Simulation summary

Within rev-vdW-DF2, trigonal ordered WSe1.2Te0.8 (P-3m1) (remark: doubtful: it includes the strain energy of another functional's geometry) is found to have a ΔEf of -0.05 eV per atom. LaScO3 (Imma) was studied in r²SCAN, where its mean atomic volume equals 13.4 Å³/atom. Experimentally, LaScO3 (Pnma) has a volume of 13.31 Å³/atom (diffraction). Within GGA-PBEsol, CdSe (P42/mnm) (+3% biaxial strain in the (100) plane) is found to have a mean in-plane stress σ∥ (positive = tensile) of 1.631 GPa. Within r²SCAN, tetragonal Cs2SF2Br4 (I4/mmm) is found to have a ΔEf of -1.45 eV per atom. Within HSE, tetragonal Mg-Gd-Li compound Mg2GdLi (I4/mmm) is found to have a mean atomic volume of 24.9 Å³/atom. cubic MnZr3O4F6 (Fm-3m) was studied in r²SCAN, where its largest local magnetic moment (spin contribution) equals 4.660 Bohr magnetons. Within BEEF-vdW, tetragonal Mo-Ru-Ni compound MoRu2Ni (P4/mmm) is found to have a mean atomic volume of 13.6 Å³/atom. Within PET-OMat-S (machine-learned potential), hexagonal Ti-Co-Al compound Ti3Co2Al3 (P-62m) is found to have a bulk modulus B of 129 GPa. tetragonal Ta-Ti-Nb-Mo compound TaTiNbMo5 (I4mm) was studied in GGA-PBEsol, where its mean atomic volume equals 15.8 Å³/atom. Within HSE12, rhombohedral sodium barium arsenide Na4BaAs2 (R-3m) (+3% biaxial strain in the (10-10) plane) is found to have a computed energy band gap of 1.20 eV. chalcopyrite CGSe was studied in r²SCAN, where its median optical transition energy E_med equals 4.253 eV. Within GGA-PBEsol, monoclinic Na2ScSbSe4 (P2/m) is found to have a computed minimum direct energy gap of 1.251 eV.